compound & space group & experimental value & functional & largest on-site spin moment [μB] \\
\hline
weberite-type Na2NiAlF7 & - & Na2NiAlF7 (phase not stated): ordered moment = 1.1 μB (for Ni, 4.2 K, neutron diffraction) & hybrid DFT (HSE06) & 1.759 \\
MnBi2Se2Te2 & R-3m, #166 & - & hybrid DFT (HSE06) & 4.429 \\
half-Heusler GdPtBi & - & ordered moment = 7.6 μB (half-Heusler (MgAgAs type), for Gd, 0 K, neutron powder diffraction) & DFT-PBEsol & 7.060 \\
alpha-TiCl3 & - & - & HSE03 & 0.812 \\